According to HSE06, Sr2ScIn3O8 [R-3m] (remark: doubtful) has a hole effective mass mh* harmonically averaged over directions of 2.149 m0.
At the rev-vdW-DF2+SOC level, Mn4CoPtNi4 [P4/m] (remark: not the ground state) shows a mean density of states in a window of roughly ±0.2 eV centred on EF of 1.036 states/eV per atom, a largest local magnetic moment (spin contribution) of 2.959 μ_B and a maximum absolute local orbital moment of 0.035 μ_B.
According to r2SCAN, Rb2K2CdBi2 [R-3m] has a lattice parameter a of 6.308 Å, a unit-cell parameter c of 30.10 Å, a ρ_calc of 3.744 g/cm³ and a ⟨dNN⟩ of 3.284 Å.
At the PET-OMat-S (machine-learned potential) level, NbIrCoAl [P42/mmc] shows a compression modulus of 191 GPa.
At the PBEsol+D3(BJ) level, N [P21] (at 1 GPa) shows a theoretical band gap Eg of 6.71 eV. Measurements on N2 (Pa-3) find an optical gap of 8.5 eV (film, 6 K, VUV absorption).
At the PBEsol level, RbLiZnTe2 [I-4m2] (using the KLiZnTe2 cell parameters) shows a single-crystal elastic constant C33 of 42.33 GPa, a single-crystal elastic constant C44 of 13.69 GPa, a Hill-averaged Poisson ratio of 0.267, a longitudinal sound velocity vl (polycrystalline) of 3.131 km/s, a shear sound speed (polycrystalline) of 1.767 km/s and a Debye temperature from elastic constants of 193.5 K.
At the MACE-MPA-0 (machine-learned potential) level, Al4NP2As [P3m1] shows a G_Hill of 36.33 GPa, a VRH Young's modulus of 96.52 GPa, a single-crystal elastic constant C11 of 129.8 GPa, a single-crystal elastic constant C12 of 68.62 GPa, a single-crystal elastic constant C13 of 66.13 GPa and a single-crystal elastic constant C33 of 194.7 GPa.
At the optB88-vdW level, TiNbGe2Si2 [F222] shows a volume of 15.8 Å3/atom.
According to HSE06, CsInSnF6 [P312] has a theoretical band gap Eg of 4.71 eV.
According to M06-SX, K3AuSn4 [Pmmn] (under 3 GPa pressure) has a theoretical band gap Eg of 0.81 eV.
At the WC level, Mn2Al [I4/mmm] ((110) biaxial strain, ε = -1%) shows a mean density of states in a window of roughly ±0.2 eV centred on EF of 0.929 states/eV per atom and a mean Fermi speed of 2.183 10⁵ m/s.
According to PBEsol, Au2ZnGa3 [Pn-3m] has a compression modulus of 95 GPa.